First-principles data

Q: What does r²SCAN give for the (104) surface of FeCo4Ga3 (P4/mmm)?
A: The surface energy γ is 1.92 J/m^2.

Task: estimate the r2SCAN+U result for ScV2O6 (P21/m).
Answer: net spin moment 0.11 μ_B/atom

Task: estimate the r²SCAN result for Y16Bi15CuO48 (P1) (remark: the magnetic order is undecided).
Answer: net spin moment 0.03 μ_B/atom

Q: What does r2SCAN+rVV10 give for a neutral missing Ag atom in Ag2CuGeSe4 (I-42m) (Ag-rich)?
A: The energy of formation is 0.60 eV.

Q: What does r2SCAN+rVV10 give for CsCOF3 (P21/c)?
A: The computed energy band gap is 7.06 eV.

Task: estimate the r2SCAN+rVV10 result for BaC4O4 (100) (I4/mcm).
Answer: CBM depth below vacuum (semi-local functional) 2.48 eV and ionization energy (IE) calculated with a semilocal XC functional 5.51 eV

Q: What does r2SCAN+rVV10 give for RbZnAs (P-6m2)?
A: The calculated density is 4.50 g/cm³, the energy above the convex hull of competing phases is -81 meV per atom and the cohesive energy Ec is 2.42 eV atom⁻¹.

Q: What does r²SCAN give for an interstitial Pd atom in MgB9N (R-3m)?
A: The binding energy (BE) of one additional Pd atom is -3.76 eV, the effective volume of one added palladium atom is 14.4 Å3 and the ΔM_tot of the cell on adding one Pd atom is 0.00 μB.

Q: What does r2SCAN+rVV10 give for Cd4SiSe6 (11-2) (Cc)?
A: The surface energy γ is 0.51 J/m^2.

Task: estimate the HSE06 result for ordered Hf0.5Zr0.5S3 (Pm).
Answer: computed minimum direct band gap 2.01 eV and computed band gap with SOC 1.90 eV

Q: What does r2SCAN+rVV10 give for Na2CdS2 (Ibam)?
A: The net spin moment is 0.00 μ_B/atom.

Task: estimate the r²SCAN result for Pr2MgGe2 (P4/mbm) (remark: 4f moments left out).
Answer: net spin moment 0.00 μ_B/atom

Q: What does r²SCAN give for Gd2MgIr2 (P4/mbm)?
A: The transport spin polarization (negative if minority spins dominate) is 0.00 %, the minimum plasma energy ħω_p over all directions is 2.14 eV, the largest plasma energy ħω_p along any direction is 2.43 eV, the ρ × λ is 32.4 10⁻¹⁶ Ω m², the resistivity–mean free path product along the most favorable axis is 29.3 10⁻¹⁶ Ω m² and the ρ0λ along the worst transport axis is 41.2 10⁻¹⁶ Ω m².

Task: estimate the HSEsol result for Mg7CdGa16Te16Se16 (C2).
Answer: cell volume per atom 28.2 Å^3/atom

Task: estimate the r²SCAN result for Mg2GaSbO6 (R3).
Answer: incompressibility 170 GPa

Q: What does r2SCAN, for its lowest face give for NbGeAs (P4/nmm)?
A: The surface formation energy per unit area is 0.98 J/m^2 and the workfunction ϕ is 5.21 eV.

Q: What does HSE06 give for SrYCuS3 (Cmcm)?
A: The enthalpy of formation is -1.90 eV atom⁻¹.

Q: What does HSE06 give for Ga2HfO5 (Cmcm)?
A: The computed minimum direct band gap is 5.28 eV.

Task: estimate the r2SCAN+U result for V2Mo2O11 (C2/c).
Answer: incompressibility 12 GPa

Q: What does the study of adsorption in HSE06+D4 (starting from r2SCAN's structures) give for Nd2Mo4O15 (1-10) (P-1)?
A: The CO adsorption energy (HSE06+D4) is -0.42 eV.

Task: estimate the the study of a defect in HSE06 (with r2SCAN's lattice and size correction) result for a substitutional Ti impurity at the La site in cubic La2O3.
Answer: EC − ED (HSE06) 0.85 eV, HSE06 defect acceptor level above the VBM 4.25 eV and HSE06-calculated depth ΔE of the deepest defect level from the closer of Ec and Ev 0.85 eV

Task: estimate the r²SCAN result for the (111) surface of gamma′-Ni3Al (Pm-3m) (remark: on (111), O next to Al and Ni, H to Ni).
Answer: r2SCAN energy of H2O fragments coadsorbed on neighboring sites -1.12 eV

Q: What does r²SCAN give for the (310) surface of Zr5TiN6 (Cmcm)?
A: The surface energy γ is 2.07 J/m^2.

As measured, GaNbO4 (C2) has a volume of 12.59 Å³/atom (diffraction).
Task: estimate the HSE06 result for GaNbO4 (C2/m).
Answer: cell volume per atom 12.4 Å^3/atom

Task: estimate the G0W0 from r2SCAN result for Cs2CO3 (P21/c).
Answer: computed G₀W₀ quasiparticle band gap 6.64 eV

Q: What does r2SCAN+rVV10 give for the (0001) surface of Cd2P2Se6 (R-3)?
A: The CBM depth below vacuum (semi-local functional) is 4.29 eV and the ionization energy (IE) calculated with a semilocal XC functional is 6.00 eV.

Task: estimate the r2SCAN+rVV10 result for a neutral missing I atom in AuHg4I2 (I4/mmm).
Answer: change in total supercell magnetisation on introducing a vacancy 0.00 μB

Task: estimate the HSE06 result for YInN2 (Pna21).
Answer: net spin moment 0.00 μ_B/atom

Q: What does r²SCAN give for TiVB4 (Immm)?
A: The cell volume per atom is 8.1 Å^3/atom.

Q: What does r²SCAN give for KCu2S3 (P21/c)?
A: The calculated density is 3.17 g/cm³, the energy above the convex hull of competing phases is 92 meV per atom and the cohesive energy Ec is 3.42 eV atom⁻¹.

Task: estimate the HSE06, as a correction to r2SCAN+rVV10 result for Zn3Ta2O8 (110) (C2/c).
Answer: HSE06 depth of the valence band maximum below the vacuum level 8.51 eV and HSE06 electron affinity of the most stable surface 3.01 eV

Q: What does r2SCAN+rVV10 give for Al11O15N (1-10) (P1) (remark: may be polar)?
A: The surface energy γ is 1.82 J/m^2.